DFT results

Formula & Symmetry & Case & Functional & Remark & Result & measured \\
\hline
CdNa2Pb & F-43m, No. 216 & - & r2SCAN meta-GGA & - & lattice parameter along the a axis 7.372 Å & a = 7.39 Å (diffraction) \\
wurtzite-type GaN with scandium substituted on 8.33% of the cation sites & - & (0001) film, in-plane biaxial strain +1%, a single quasi-random Ga44Sc4N48 configuration & r2SCAN meta-GGA & not checked against measurements & unit-cell edge length a 3.245 Å; cell parameter c 5.168 Å & - \\
wurtzite-type Al0.67Sc0.33N with boron substituted on 16.7% of the cation sites & - & (0001) film, in-plane biaxial strain -1%, a single quasi-random Al24Sc16B8N48 configuration & DFT-LDA & not checked against measurements & unit-cell edge length a 3.167 Å; cell parameter c 4.829 Å & - \\
layered hexagonal (held flat) GaN with Er on 41.7% of the cation sites & - & stress-free, one quasi-random Ga28Er20N48 cell & r2SCAN+rVV10 & not checked against measurements & unit-cell edge length a 3.601 Å; cell parameter c 4.752 Å & - \\
polar orthorhombic Hf0.5Zr0.5O2 (space group 29) with cation-site Ba at 6.25% and compensating O vacancies on 3.12% of the O sublattice & - & (001) film, in-plane biaxial strain -2%, a single quasi-random Hf15Zr15Ba2O62 configuration & DFT (PBEsol) & not checked against measurements & unit-cell edge length a 5.180 Å; b-axis lattice constant 4.932 Å; cell parameter c 5.185 Å & - \\
RbBi2 & Fd-3m & - & r2SCAN meta-GGA & without dispersion, so weakly bound layers or chains may lie too far apart & lattice parameter along the a axis 9.622 Å & a = 9.609 Å (C15) \\
wurtzite-type AlN with gallium substituted on 33.3% of the cation sites & - & fully relaxed Al32Ga16N48 supercell, one special quasi-random structure & DFT-LDA & - & unit-cell edge length a 3.108 Å; cell parameter c 5.020 Å & - \\
Ca/Zr co-doped rocksalt GaN with 4.17% Ca and 4.17% Zr on the cation sites & - & fully relaxed Ga44Ca2Zr2N48 supercell, one special quasi-random structure & r2SCAN+rVV10 & not checked against measurements & unit-cell edge length a 4.262 Å & - \\
a (111) superlattice of perovskite SrTiO3 and BaTiO3 & - & 2 and 2 cation planes in turn, stress-free, space group Cm, pseudocubic axes a ≤ b ≤ c & r2SCAN+rVV10 & not checked against measurements & unit-cell edge length a 3.948 Å; b-axis length 3.949 Å; unit-cell edge length c 3.954 Å; volume per f.u. 61.66 Å³; average M–X–M angle between connected octahedra 173.9 °; maximum absolute deviation of the lattice angles α, β, γ from 90° 0.2 ° & - \\
layered hexagonal GaN alloyed with Zn and Hf (25% and 25% of the cation sublattice, respectively), flat layers imposed & - & fully relaxed Ga24Zn12Hf12N48 supercell, one special quasi-random structure & r2SCAN meta-GGA & not checked against measurements & unit-cell edge length a 3.448 Å; cell parameter c 4.673 Å & - \\
polar orthorhombic (Pca21) Hf0.5Zr0.5O2 with Al on 12.5% of the cation sites and W on 6.25% of the cation sites & - & stress-free, one quasi-random Hf13Zr13Al4W2O64 cell & r2SCAN+rVV10 & not checked against measurements & unit-cell edge length a 5.276 Å; b-axis lattice constant 4.984 Å; cell parameter c 5.030 Å & - \\
wurtzite-type GaN with lutetium substituted on 8.33% of the cation sites & - & (0001) film, in-plane biaxial strain +1%, a single quasi-random Ga44Lu4N48 configuration & DFT (PBEsol) & not checked against measurements & unit-cell edge length a 3.258 Å; cell parameter c 5.181 Å & - \\
wurtzite AlN with 16.7% Mg and 16.7% Si on the cation sublattice & - & fully relaxed Al32Mg8Si8N48 supercell, one special quasi-random structure & r2SCAN meta-GGA & not checked against measurements & unit-cell edge length a 3.120 Å; cell parameter c 4.991 Å & - \\
rutile TiO2 codoped with 1 Mg_Ti and 1 W_Ti per 8 f.u. & - & most stable of the configurations tested, unstressed P1 structure, axes as in ideal rutile with a ≤ b & DFT-LDA & not checked against measurements & unit-cell edge length a 4.578 Å; b-axis length 4.579 Å; unit-cell edge length c 2.943 Å; volume per f.u. 30.84 Å³; maximum absolute deviation of the lattice angles α, β, γ from 90° 0.2 ° & - \\
Y3Rh2Si3 & Cmcm & axes a < b < c & r2SCAN meta-GGA & - & lattice parameter along the a axis 4.177 Å; cell length b 10.653 Å; cell parameter along the c axis 13.750 Å & - \\
polar o-HfO2 with 12.5% of the cations replaced by Ce & - & (111) film, in-plane biaxial strain +2%, a single quasi-random Hf28Ce4O64 configuration & DFT (PBEsol) & not checked against measurements & unit-cell edge length a 5.310 Å; b-axis lattice constant 5.116 Å; cell parameter c 5.136 Å & - \\
wurtzite AlN with 16.7% In and 16.7% Gd on the cation sublattice & - & fully relaxed Al32In8Gd8N48 supercell, one special quasi-random structure & DFT-LDA & not checked against measurements & unit-cell edge length a 3.270 Å; cell parameter c 5.191 Å & - \\
Pca2₁ ZrO2 & - & (101) film, ε_xx = ε_yy = -2% & r2SCAN meta-GGA & not checked against measurements & unit-cell edge length a 5.284 Å; b-axis lattice constant 4.970 Å; cell parameter c 5.093 Å & - \\
AlN with 16.7% cation-site Lu doping in the layered-hexagonal (h-BN-type) phase, layers held planar & - & Al40Lu8N48 SQS supercell, one configuration, coherent with wurtzite (0001) at 0% biaxial strain & DFT (PBEsol) & not checked against measurements & unit-cell edge length a 3.214 Å; cell parameter c 4.546 Å & - \\
layered hexagonal (held flat) AlN with Lu on 33.3% of the cation sites & - & clamped to the wurtzite phase's (0001) plane at -1% biaxial strain, one quasi-random Al32Lu16N48 cell & DFT (PBEsol) & not checked against measurements & unit-cell edge length a 3.284 Å; cell parameter c 4.727 Å & - \\
BaMg2 & P63/mmc & - & r2SCAN meta-GGA & - & lattice parameter along the a axis 6.675 Å; cell parameter along the c axis 10.558 Å & a = 6.636, c = 10.655 Å (C14) \\
Al0.75Sc0.25N with 8.33% cation-site La doping in the layered-hexagonal (h-BN-type) phase, layers held planar & - & Al32Sc12La4N48 SQS supercell, one configuration, coherent with wurtzite (0001) at +2% biaxial strain & r2SCAN meta-GGA & not checked against measurements & unit-cell edge length a 3.362 Å; cell parameter c 4.597 Å & - \\
polar orthorhombic Hf0.5Zr0.5O2 (space group 29) with cation-site Co at 3.12% and compensating O vacancies on 1.56% of the O sublattice & - & fully relaxed Zr16Hf15CoO63 supercell, one special quasi-random structure & r2SCAN+rVV10 & not checked against measurements & unit-cell edge length a 5.242 Å; b-axis lattice constant 5.037 Å; cell parameter c 5.074 Å & - \\
rock-salt GaN doped with 33.3 at.% Lu (cation basis) & - & fully relaxed Ga32Lu16N48 supercell, one special quasi-random structure & r2SCAN meta-GGA & not checked against measurements & unit-cell edge length a 4.490 Å & - \\
wurtzite Al0.67Sc0.33N with substitutional Zn (4.17% of cations) and substitutional O (4.17% of anions) & - & fully relaxed Al30Sc16Zn2N46O2 supercell, one special quasi-random structure & DFT (PBEsol) & not checked against measurements & unit-cell edge length a 3.283 Å; cell parameter c 4.934 Å & - \\
polar orthorhombic HfO2 (space group 29) with cation-site Y at 6.25% and compensating O vacancies on 1.56% of the O sublattice & - & (111) film, in-plane biaxial strain 0%, a single quasi-random Hf30Y2O63 configuration & r2SCAN+rVV10 & not checked against measurements & unit-cell edge length a 5.240 Å; b-axis lattice constant 5.036 Å; cell parameter c 5.079 Å & - \\
h-BN-like Al0.67Sc0.33N with 6.25% Hf and 2.08% compensating vacancies on the cation sublattice, constrained to be planar & - & fully relaxed Al28Sc16Hf3N48 supercell, one special quasi-random structure & DFT (PBEsol) & not checked against measurements & unit-cell edge length a 3.465 Å; cell parameter c 4.301 Å & - \\
polar orthorhombic Hf0.5Zr0.5O2 (space group 29) with cation-site Mg at 3.12% and compensating O vacancies on 1.56% of the O sublattice & - & (111) film, in-plane biaxial strain -3%, a single quasi-random Zr16Hf15MgO63 configuration & DFT (PBEsol) & not checked against measurements & unit-cell edge length a 5.166 Å; b-axis lattice constant 4.994 Å; cell parameter c 5.023 Å & - \\
polar orthorhombic Hf0.5Zr0.5O2 (space group 29) with cation-site Ca at 3.12% and compensating O vacancies on 1.56% of the O sublattice & - & (111) film, in-plane biaxial strain +2%, a single quasi-random Zr16Hf15CaO63 configuration & DFT-LDA & not checked against measurements & unit-cell edge length a 5.238 Å; b-axis lattice constant 5.046 Å; cell parameter c 5.063 Å & - \\
OsZr & Pm-3m, No. 221 & - & r2SCAN meta-GGA & - & lattice parameter along the a axis 3.273 Å & a = 3.263 Å (diffraction) \\
polar orthorhombic Hf0.25Zr0.75O2 (space group 29) with cation-site Gd at 12.5% and compensating O vacancies on 3.12% of the O sublattice & - & fully relaxed Zr21Hf7Gd4O62 supercell, one special quasi-random structure & r2SCAN+rVV10 & not checked against measurements; the polar phase is strongly distorted; a more distorted form of the stress-free polar phase is lower & unit-cell edge length a 5.249 Å; b-axis lattice constant 5.125 Å; cell parameter c 5.127 Å & - \\
AuLa & Cmcm, No. 63 & a < c < b & r2SCAN meta-GGA & - & lattice parameter along the a axis 3.994 Å; cell length b 11.546 Å; cell parameter along the c axis 4.812 Å & a = 3.95, b = 11.2, c = 4.78 Å (on the paper's own axes) \\